Simulation summary

rhombohedral Ca2RuGa3 in R-3m | HSE06 | DOS within ~0.4 eV of EF 0.446 states/eV per atom
L12 FePd3 in Pm-3m | r2SCAN+rVV10 | DOS within ~0.4 eV of EF 0.697 states/eV per atom | spin polarization around the Fermi energy -45.68 % | largest on-site spin moment 3.566 μB; vs observed: ordered moment 3.1 μB (Cu3Au type, for Fe, atomically ordered, neutron diffraction)
monoclinic YGe in P2_1/m | HSE06 | DOS within ~0.4 eV of EF 0.402 states/eV per atom | frequency of the highest optical mode at Γ in the computed cell 210.9 cm^-1
tetragonal FeAsO4 in I4_1md | r2SCAN (remark: doubtful: the cell isn't fully relaxed) | DOS within ~0.4 eV of EF 0.211 states/eV per atom | spin polarization around the Fermi energy 13.76 % | largest on-site spin moment 3.939 μB; vs observed: FeAsO4 (P21/c): ordered moment 4.01 μB (for Fe, 4.2 K, time-of-flight neutron powder diffraction)
Ta2VC3 in P4/mmm | OFR2 | DOS within ~0.4 eV of EF 0.442 states/eV per atom
CaGa2 in P63/mmc | BLYP | DOS within ~0.4 eV of EF 0.216 states/eV per atom
hexagonal HfZr5N6 in P-6m2 | optB86b-vdW | DOS within ~0.4 eV of EF 0.276 states/eV per atom
tetragonal Y2La4Pd3Pt3 in I4/mmm, at the lattice parameters of Ca2La4Pd3Pt3 | HSEsol | DOS within ~0.4 eV of EF 0.600 states/eV per atom
monoclinic CVMo in P2/m | r2SCAN+SOC | DOS within ~0.4 eV of EF 0.497 states/eV per atom | mixing energy relative to CV2 and CMo2 in the P-3m1 structure -23.79 meV atom⁻¹
orthorhombic Sr2Ni2Si5Ge in Amm2 | PBEsol | DOS within ~0.4 eV of EF 0.306 states/eV per atom | shear modulus (VRH average) 60.46 GPa | Young's modulus (Voigt–Reuss–Hill average) 150.2 GPa | frequency of the highest optical mode at Γ in the computed cell 358.4 cm^-1 | mixing energy relative to SrNiSi3 and SrNiGe3 in the I4mm structure 2.161 meV atom⁻¹ | isotropic Poisson ratio (VRH) 0.242
Hf3FeCo2Pt6 in C2/m | r2SCAN+rVV10 | DOS within ~0.4 eV of EF 0.459 states/eV per atom | spin polarization around the Fermi energy -56.50 % | largest on-site spin moment 2.680 μB
cubic PtSi2 in Fm-3m | HSE06 | DOS within ~0.4 eV of EF 0.224 states/eV per atom | frequency of the highest optical mode at Γ in the computed cell 424.1 cm^-1
orthorhombic ReOs in Pmma | LAK | DOS within ~0.4 eV of EF 0.615 states/eV per atom
Ni2Pd7 in Fmmm | PBEsol (remark: doubtful: two programs disagree under PBEsol) | DOS within ~0.4 eV of EF 1.484 states/eV per atom | largest on-site spin moment 0.933 μB
monoclinic Sn3Si4C3 in Cm | SG4 | DOS within ~0.4 eV of EF 0.183 states/eV per atom
VNi2 in Cmcm, on the lattice of NbNi2 | HSE06 | DOS within ~0.4 eV of EF 0.413 states/eV per atom | frequency of the highest optical mode at Γ in the computed cell 234.4 cm^-1
orthorhombic Sc9HfZr2 in Immm | optB88-vdW | DOS within ~0.4 eV of EF 1.587 states/eV per atom
tetragonal SrCaLa4In2N2 in I4/mmm | BLYP | DOS within ~0.4 eV of EF 0.600 states/eV per atom | frequency of the highest optical mode at Γ in the computed cell 338.5 cm^-1
monoclinic YZrN2 in C2/m | vdW-DF3-opt1 | DOS within ~0.4 eV of EF 0.247 states/eV per atom
CoNi3Ga4Ge4 in I-42m | r2SCAN+rVV10 | DOS within ~0.4 eV of EF 0.452 states/eV per atom
monoclinic Y4HfZrN6 in C2/m | AM05 | DOS within ~0.4 eV of EF 0.190 states/eV per atom
cubic ZrTe2 in Fd-3m, at the lattice parameters of TiTe2 | HSE06 | DOS within ~0.4 eV of EF 0.172 states/eV per atom
orthorhombic MgLaAuZn in Imm2 | AM05 | DOS within ~0.4 eV of EF 0.541 states/eV per atom
tetragonal Ni2CrS4 in I-42m | HSE06 | DOS within ~0.4 eV of EF 0.578 states/eV per atom